First-principles data

With r2SCAN+rVV10, we obtain for PbS (space group P4/nmm) an average volume per atom of 25.9 Å³ per atom. When PbS (Fm-3m) is measured, the volume is 25.91 Å³/atom (150 K, diffraction).
With r2SCAN+D4, we obtain for orthorhombic GaAl₂As₂Sb (space group Imm2, No. 44) (+2.4% biaxial strain parallel to (010)) a strain energy of 12.84 meV/atom and a mean biaxial stress (tension positive) of 3.394 GPa.
Calculations on PtPdSi4 (space group P4/mmm) with AM05 yield an E_f of -0.41 eV atom⁻¹.
With PET-MAD-S 1.6+D3(BJ) (machine-learned potential), we obtain for orthorhombic silicon diselenide (under an applied pressure of 2 GPa) an average κL at 300 K of 5.117 W/(m K) and an isotopically pure lattice thermal conductivity κ_pure at 300 K, averaged over x, y and z of 5.311 W/(m K).
With r²SCAN, we obtain for orthorhombic Na₄Ag₂PSb (space group Amm2, No. 38) an E_f of -0.43 eV atom⁻¹.
Calculations on cubic magnesium hafnium oxide (MgHf₃O₄) (space group Pm-3m, No. 221) (at the lattice parameters of MgHf₃N₄) with HSE06 yield an electronic DOS in a window of about ±0.2 eV centered on the Fermi energy of 0.462 states/eV per atom.
With TPSS, we obtain for orthorhombic TiZn intermetallic (space group Pmma, No. 51) (at the lattice parameters of TiAl) a computed bandgap of 0.00 eV.
Calculations on NiSi2P3 (space group Imm2) with PBEsol+DMFT yield a largest long-lived d-shell local moment in the paramagnetic state of 0.096 μ_B, a maximum equal-time d-shell moment of 0.983 μ_B and a quasi-particle mass in units of the bare band mass of 1.253.
Calculations on hexagonal PF₅ (phosphorus(V) fluoride) (space group P6₃/mmc, No. 194) (under an applied pressure of 1.5 GPa) with HSE06+BSE yield an electron–hole binding energy of the lowest direct excitonic state of 3.591 eV, an energy of the first bright exciton of 7.497 eV and a refractive index n at 589 nm with electron-hole interaction of 1.411.
With PBEsol+SOC, we obtain for rocksalt indium monotelluride (under +4.5% shear between [001] and [110]) (remark: without LO-TO splitting) a top zone-centre optical mode of 90 cm^-1.
Calculations on tetragonal Ta₃W₂Ru intermetallic (space group P4/mmm, No. 123) with PBEsol yield an average volume per atom of 16.2 Å³ per atom.
With r²SCAN, we obtain for TiAuCuZn (space group F-43m) a calculated density of 10.54 g/cc, an average nearest-neighbor distance of 2.674 Å, a length of lattice vector a of 6.175 Å and an avg. NN distance at the Ti site (8 neighbors) of 2.674 Å.
With PBEsol, we obtain for rhombohedral NiZn₅ intermetallic (space group R32, No. 155) an electronic DOS in a window of about ±0.2 eV centered on the Fermi energy of 0.321 states/eV per atom.
Calculations on CsKBr2 (space group R-3m) with PBEsol yield a Debye temperature from elastic constants of 135.1 K.
With N12, we obtain for trigonal titanium aluminum silicide (TiAlSi) (space group P3₂12, No. 153) an average volume per atom of 14.8 Å³ per atom.
Calculations on trigonal rubidium cadmium indium iodide (RbCdInI₆) (space group P312, No. 149) with HLE17 yield a conduction-band effective mass of 1.04 m_e.